First-principles data

## Pd3PtGe2Si2 (Cm)
DFT-LDA results
calculated bandgap energy: 0.00 eV

## BiSb3S2Te4 (Cm)
DFT-LDA results
shortest interatomic distance d_min: 2.600 Å

## Sn2CdZnO4 (P4/mmm)
MACE-MPA-0 (machine-learned potential) results
formation energy per atom: -0.97 eV per atom

## HZO (P-421m), (001) surface, 12.9 Å thick film
HSE06@PBE results
IP: 6.93 eV

## Zr3TiN4 (P4/mmm), P on the N site (next to 1 Ti and 5 Zr), sublattice concentration 1/16
r2SCAN meta-GGA results
a-axis length: 3.241 Å
unit-cell edge length c: 9.096 Å
mean distance between the dopant and its 6 nearest neighbours: 2.409 Å
relative change in mean atomic volume: 3.526 %

## wurtzite gallium phosphide (P63mc), (11-20) surface, 7.7 Å thick film
PW91 results
IP: 5.62 eV
experimental value: GaP (F-43m): ionisation energy = 5.83 eV (photothreshold)

## pyrargyrite (silver thioantimonite), neutral vacancy on the Sb sublattice, 28-atom supercell, referenced to the pure elements
DFT (PBEsol) results
remark: doubtful: it includes the strain energy of another functional's geometry
E_f: 3.02 eV

## Zn3S2Se (Cm), Sb substituting for S (site 1 of 4), 8.33% Sb
PBE0 results
calculated maximum gap around the Fermi energy: 1.439 eV
net μ_spin per cell: 1 μB
max. atomic spin moment m_s: 0.287 μB

## lutetium (P63/mmc), (0001) surface, 10.9 Å thick film
PBE+SOC results
calculated bandgap energy: 0.00 eV
experimental value: bulk Lu (P63/mmc): band gap = 0 eV (a metal, no gap)

## YBiO2Cl2, two-dimensional (2D) nanosheet
RPBE results
remark: doubtful: it includes the strain energy of another functional's geometry
formation energy per atom: -2.02 eV per atom

## hexagonal indium nitride, (11-20) surface, 5.3 Å thick film
HSE06 hybrid DFT results
calculated smallest valence-to-conduction band gap at the same k-point: 1.298 eV
experimental value: bulk InN (P63mc): band gap = 0.7 eV (photoluminescence)

## strontium selenogallate (Cccm), neutral vacancy on the Ga sublattice, 28-atom supercell, referenced to the pure elements
PET-OMat-S (machine-learned potential) results
E_f: 3.39 eV

## ReWS3Se (P3m1)
DFT (PBE) results
max. atomic spin moment m_s: 0.001 μB
spin polarisation near the Fermi level: 21.90 %

## Sb4SeTe5 (P2/m), two-dimensional (2D) nanosheet, 1-layer-thick film
PBE+D3(BJ) results
IP: 4.87 eV

## TaNbC2 (P4/mmm)
DFT (PBEsol) results
N(E) within ~0.2 eV of E_F: 0.331 states/eV per atom
Fermi velocity averaged over the Fermi surface: 8.752 10⁵ m/s

## BiSbSe2Te, neutral vacancy on the Se sublattice (next to 2 Bi and 1 Sb) in a sheet, 20-atom host supercell
HSE06@PBE results
IP: 5.04 eV